Simulation summary

- Bi4Ni (P4/nbm): PBEsol density of states within about 0.2 eV of the Fermi level 0.488 states/eV per atom
- PtAu8Ag6 (R-3), (10-11) surface, 11.7 Å film: HSE06 density of states within about 0.2 eV of the Fermi level 0.216 states/eV per atom
- NbTi4Ge3 (I4/mcm), (101) face, 11.3 Å film: PBEsol density of states within about 0.2 eV of the Fermi level 0.995 states/eV per atom
- InSc2N (Cmcm), (001) face, 9.0 Å film: MS1 density of states within about 0.2 eV of the Fermi level 0.542 states/eV per atom
- Re2Mo3S7Te3 (Cm), nanosheet, 2 layers: SOGGA density of states within about 0.2 eV of the Fermi level 0.179 states/eV per atom
- MnCrVTi (F-43m), (110) face, 8.2 Å film: r2SCAN-L density of states within about 0.2 eV of the Fermi level 1.305 states/eV per atom
- ordered Hf0.6Zr0.4C (I4/mmm), (110) face, 4.6 Å film: r2SCAN+SOC density of states within about 0.2 eV of the Fermi level 0.090 states/eV per atom
- NbNi2 (I4/mmm), (001) surface, 7.8 Å film: HSEsol density of states within about 0.2 eV of the Fermi level 0.722 states/eV per atom
- ReWS4 (Pmmn), nanosheet, 2 layers: rVV10 density of states within about 0.2 eV of the Fermi level 0.493 states/eV per atom
- FeHfGe (P4/nmm): vdW-DF-cx density of states within about 0.2 eV of the Fermi level 0.611 states/eV per atom
- NbGe (P213): LDA density of states within about 0.2 eV of the Fermi level 0.530 states/eV per atom
- Pt3Cu (P4/mmm), (110) surface, 9.7 Å film: r2SCAN density of states within about 0.2 eV of the Fermi level 1.261 states/eV per atom
- Y3C2 (P-3m1), (11-20) face, 3.6 Å film: PBEsol (remark: doubtful: the cell may not be fully relaxed) density of states within about 0.2 eV of the Fermi level 0.748 states/eV per atom
- CuZrSi (Pnma), (001) face, 3.6 Å film: HSE06 density of states within about 0.2 eV of the Fermi level 0.486 states/eV per atom
- orthorhombic TiLaO3 (Pnma), (100) face, 11.2 Å film: r2SCAN density of states within about 0.2 eV of the Fermi level 0.425 states/eV per atom
- PdLaSb2 (P4/nmm): PBEsol density of states within about 0.2 eV of the Fermi level 0.674 states/eV per atom
- MnTa4 (I4/m), (110) face, 5.1 Å film: r2SCAN+rVV10 density of states within about 0.2 eV of the Fermi level 1.046 states/eV per atom
- NiCoB (Fdd2), (010) face, 4.6 Å film: LDA density of states within about 0.2 eV of the Fermi level 1.024 states/eV per atom, spin polarisation near the Fermi level -38.89 %, largest spin moment on one atom 0.655 μB
- AgIrMoW, slab cut parallel to the (001) plane, about 10 Å thick (on the ordered crystal's own axes), with Ru for the outermost Mo: LDA density of states within about 0.2 eV of the Fermi level 1.153 states/eV per atom
- AuBa2 (I4/mcm), (100) face, 3.9 Å film: r2SCAN+rVV10 density of states within about 0.2 eV of the Fermi level 0.972 states/eV per atom
- Cu2AgAu2Pd2 (C2/m): HSEsol density of states within about 0.2 eV of the Fermi level 0.225 states/eV per atom
- Ga3PdLa3Ge2 (P-62m): PBEsol density of states within about 0.2 eV of the Fermi level 0.414 states/eV per atom
- AgTi2 (I4/mmm): r2SCAN density of states within about 0.2 eV of the Fermi level 0.613 states/eV per atom, mean Fermi velocity 3.660 10⁵ m/s
- Co3Mn (I4/mmm): PBEsol+SOC (remark: doubtful) density of states within about 0.2 eV of the Fermi level 1.268 states/eV per atom, largest spin moment on one atom 2.207 μB, largest orbital moment on one atom, in size 0.043 μB [lab value: Co0.75Mn0.25 (alloy, Fm-3m): ordered moment 0.6 μB (for Co, average moment)]
- La4AsTe3 (R-3m), (10-10) face, 6.4 Å film: rev-vdW-DF2 density of states within about 0.2 eV of the Fermi level 0.796 states/eV per atom
- In2AgNi2 (P-3m1), (0001) face, 10.4 Å film: r2SCAN+rVV10 density of states within about 0.2 eV of the Fermi level 0.576 states/eV per atom
- Ga2Rh3Mn (P-3m1), (11-20) face, 6.3 Å film: HSE06 density of states within about 0.2 eV of the Fermi level 0.199 states/eV per atom, spin polarisation near the Fermi level 4.27 %, largest spin moment on one atom 4.397 μB
- GaTa4B (P4/mcc), (101) face, 9.6 Å film: HSE06 density of states within about 0.2 eV of the Fermi level 0.508 states/eV per atom
- ZrFe6Ge4 (R-3m), (0001) face, 13.1 Å film: r2SCAN (remark: not the ground state) density of states within about 0.2 eV of the Fermi level 0.442 states/eV per atom, spin polarisation near the Fermi level -17.28 %, largest spin moment on one atom 2.967 μB
- Ni2IrSb6 (P-31m), (11-20) face, 9.9 Å film: HSE06 (remark: doubtful) density of states within about 0.2 eV of the Fermi level 0.350 states/eV per atom
- Ta2VFe (P4/mmm): LDA density of states within about 0.2 eV of the Fermi level 0.722 states/eV per atom, mean Fermi velocity 3.464 10⁵ m/s, largest spin moment on one atom 0.001 μB
- Zn2Pt2Ti (C2/m), (001) face, 13.3 Å film: HSE06 density of states within about 0.2 eV of the Fermi level 0.284 states/eV per atom